Computed values

- La4Ti2N4Te3S (Amm2): hybrid DFT (HSE06) computed VBM–CBM gap 0.82 eV
- LiBa2AgP2 (P-6m2), (11-20) surface, 11.1 Å film: N12 EA 2.32 eV
- NbSiSe (P4/nmm): MGGAC mean density of states in a window of roughly ±0.4 eV centred on EF 0.359 states/eV per atom
- L12 TiPt3, Au-for-Ti substitution (Au_Ti), dopant: Au, 25%: PBEsol+DMFT maximum PM-phase persistent d-shell moment 0.000 Bohr magnetons, max. d-shell μ_inst 1.551 Bohr magnetons
- YScSi (I4/mmm), (100) surface plane, 4.2 Å thick layer: DFT (PBEsol) computed VBM–CBM gap 0.00 eV
- TiMn2Sb (Fm-3m), (110) surface plane, 4.2 Å thick layer: PBEsol+SOC (remark: doubtful) mean density of states in a window of roughly ±0.2 eV centred on EF 0.801 states/eV per atom, highest spin moment of any atom 2.029 Bohr magnetons, maximum absolute local orbital moment 0.022 Bohr magnetons
- TiPt3Te8 (P-3m1): MS0 mean density of states in a window of roughly ±0.4 eV centred on EF 0.494 states/eV per atom
- MgTe (R-3m), freestanding sheet, 2 monolayers: HSE12 computed minimum vertical band gap 3.895 eV [lab value: bulk MgTe (F-43m): band gap = 3.6 eV]
- HfInSe2 (R3m), neutral Hf vacancy (V_Hf), supercell size: 28 atoms: AM05 mean density of states in a window of roughly ±0.4 eV centred on EF 0.276 states/eV per atom
- Cs5Nb2S4Cl9 (Immm), Mo-for-Nb substitution (Mo_Nb), substituted fraction x = 1/4: DFT (PBEsol) computed HOMO-LUMO gap 0.105 eV
- FeCo7 (Fm-3m), neutral Fe-on-Co antisite (Fe_Co) (next to 12 Co), supercell size: 32 atoms: r2SCAN+rVV10 mean density of states in a window of roughly ±0.4 eV centred on EF 0.675 states/eV per atom, degree of spin polarisation around EF -64.03 %, net μ_spin per cell 62.39 Bohr magnetons, highest spin moment of any atom 2.912 Bohr magnetons
- FeNi2 (I4/mmm), (110) surface plane, 7.0 Å thick layer: EAM (force field) surface formation energy 1.88 J m-2
- Si4Ge3Sn (C2), Pb substituting for Sn, 1 in 6: PBE0+SOC computed widest gap in the density of states around EF 0.894 eV, computed HOMO-LUMO gap 0.894 eV
- Zr8N2O3 (C2/m), (110) surface plane, 16.4 Å thick layer: MACE-MPA-0 (machine-learned potential) surface formation energy 1.66 J m-2
- LaAgO (P4/nmm), (100) surface plane, 12.0 Å thick layer: DFT (r2SCAN) EA 2.14 eV
- TiNb2 (I4/mmm), (100) surface plane, 11.4 Å thick layer: DFT (r2SCAN) computed VBM–CBM gap 0.00 eV